Calculated properties

crystal & symmetry & case & lab value & theory & remark & result \\
\hline
Zn3N2 & P63/mmc & - & Zn3N2 (cubic, Ia-3): formation enthalpy -0.0468 eV/atom (298 K) & PBEsol+D3(BJ) & - & formation enthalpy 0.0 eV/atom \\
Zr$_{2}$WN & P6$_{3}$/mmc & - & - & PET-OMAD-S (machine-learned potential) & - & formation enthalpy -0.7 eV/atom \\
Ba$_{8}$Cu$_{3}$Au & C2/m & - & - & DFT (r2SCAN) & - & atomic volume 41 A^3/atom \\
Sc2InAl2N5 & C2/m & -1% biaxial strain in the (001) plane & - & hybrid DFT (HSE06) & - & calculated lowest direct band-gap energy E$_{dir}$ 3.265 eV \\
KRbCl$_{2}$F$_{2}$ & Cmcm & - & - & DFT-PBEsol & - & bulk modulus B 22 GPa \\
Ca$_{3}$AuIn$_{2}$ & P4/mmm & - & - & r2SCAN+D3(BJ)-ATM & - & density of states within about 0.4 eV of the Fermi energy 0.478 states/eV per atom \\
LaRh$_{2}$Si$_{2}$N & I4/mmm & (100)-plane biaxial strain: +3% & - & r2SCAN+SOC & - & density of states within about 0.2 eV of the Fermi energy 0.375 states/eV per atom; strain-induced change in total energy 24.29 meV/atom; average of the two in-plane principal stresses (tension taken as positive) 7.893 GPa \\
Ca$_{2}$La$_{4}$Sn$_{2}$PN & I4/mmm & - & - & DFT-PBEsol & - & atomic volume 28 A^3/atom \\
PbTe$_{3}$ & P4/mmm & same cell size and shape as SnTe$_{3}$ & - & DFT (LDA) & doubtful: the k-mesh, or the interpolation on it, may be too coarse & density of states within about 0.2 eV of the Fermi energy 0.428 states/eV per atom; average v$_{F}$ 10.79 10⁵ m/s \\
CaNiN & P4$_{2}$/mmc & - & volume 14.98 Å³/atom (diffraction) & hybrid DFT (HSE06) & - & atomic volume 15 A^3/atom \\
CaAuHg$_{3}$ & I4mm & - & - & DFT (r2SCAN) & - & formation enthalpy -0.3 eV/atom \\
LaSe$_{2}$ & Immm & (010)-plane biaxial strain: +1.5% & - & DFT (r2SCAN) & - & static dielectric constant ε$_{0}$ 16 \\
MgCu$_{2}$SnTe$_{3}$Se & Cm & - & - & DFT (r2SCAN) & - & atomic volume 28 A^3/atom \\
Nb$_{2}$Ni$_{2}$GeSi & P4mm & - & - & DFT-PBEsol & - & atomic volume 14 A^3/atom \\
HgZnSe$_{2}$ & Pmc2$_{1}$ & - & - & PET-OMat-S (machine-learned potential) & - & frequency of the lowest Γ-point optical mode (negative values denote imaginary frequencies) 22.71 cm^-1; direction-averaged lattice contribution to the thermal conductivity at 300 K 1.205 W/(m K); κ$_{l}$,avg (300 K, no isotope scattering) 1.212 W/(m K) \\
Sn4SeTe3 & R-3m & - & - & OFR2 & doubtful: it includes the strain energy of another functional's geometry & formation enthalpy -0.3 eV/atom \\
YZrInAl & P4mm & - & - & hybrid DFT (HSE06) & - & frequency of the lowest Γ-point optical mode (negative values denote imaginary frequencies) 122.4 cm^-1 \\
SrBe2N2 & I4/mcm & on the lattice of BaBe2N2 & - & MN12-SX & - & calculated E$_{gap}$ 2.0 eV \\
Zr$_{3}$TiF$_{8}$ & R3m & - & - & r2SCAN+rVV10 & - & calculated E$_{gap}$ 1.7 eV \\
PtAgCu & P3m1 & - & - & hybrid DFT (HSE06) & - & formation enthalpy -0.1 eV/atom \\
Sn5Se7 & C2/m & - & - & DFT (LDA) & doubtful: it includes the strain energy of another functional's geometry & formation enthalpy -0.4 eV/atom \\
CdHg$_{4}$Te$_{5}$ & R3m & - & - & DFT-PBEsol & - & bulk modulus B 42 GPa \\
Ga4NP3 & P-4m2 & - & - & SevenNet-l3i5+D3(BJ) (machine-learned potential) & - & formation enthalpy -0.3 eV/atom \\
SrPbTeO$_{6}$ & P312 & - & - & B3LYP & - & calculated E$_{gap}$ 3.6 eV \\
In$_{5}$NP$_{3}$As & Imm2 & -3% [100] uniaxial strain & - & r2SCAN+D3(BJ) & - & atomic volume 23 A^3/atom \\
CaLaAsTe & R3m & - & - & WC & - & hole effective mass m$_{h}$* harmonically averaged over directions 0.469 mₑ \\
WZ GaAs & - & +3% (11-20) biaxial strain, out-of-plane dimension fixed & unstrained GaAs (phase not stated): band gap 1.4 eV (cesiated surface) & DFT (LDA) & - & calculated E$_{gap}$ 0.0 eV \\
Fe3Ge & Fm-3m & - & saturation moment per atom 1.323 μB (saturation magnetisation) & DFT (r2SCAN) & - & net magnetization 1.8 μB/atom \\
TeAsCl & P6$_{3}$mc & +1.2% [1-100] uniaxial strain & - & rVV10 & - & frequency of the lowest Γ-point optical mode (negative values denote imaginary frequencies) 27.01 cm^-1 \\
Rb$_{2}$LiRhF$_{6}$ & Fm-3m & - & - & optB88-vdW & - & frequency of the lowest Γ-point optical mode (negative values denote imaginary frequencies) 106.9 cm^-1 \\
ScAuZnAl & F-43m & - & - & DFT-PBEsol & without LO-TO splitting & highest-frequency Γ mode without LO–TO splitting 239 cm^-1 \\
4H-ZnS & P63mc & +4.5% shear strain between [1-100] and [11-20] & unstrained ZnS (4H, P63mc): band gap 3.85 eV & hybrid DFT (HSE06) & - & calculated E$_{gap}$ 3.3 eV \\